| compound | symmetry | case | theory | volume [Å³ per atom] | observed |
|---|---|---|---|---|---|
| GaAlAsSb | P3m1 | at 1 GPa | rSCAN | 25.4 | - |
| cubic spinel copper chromite | - | - | PBE | 10.5 | CuCr2O4 (I41/amd): volume 10.13 Å³/atom (295 K, diffraction) |
| Pb3SnS4 | P4/mmm | under biaxial strain of +0.8% in the (110) plane | PET-OMat-S (machine-learned potential) | 26.9 | - |
| 24R-silicon carbide | - | under biaxial strain of +1% in the (0001) plane | GFN1-xTB (tight binding) | 11.5 | unstrained SiC (24-layer polytype, R3m): volume 10.37 Å³/atom (diffraction) |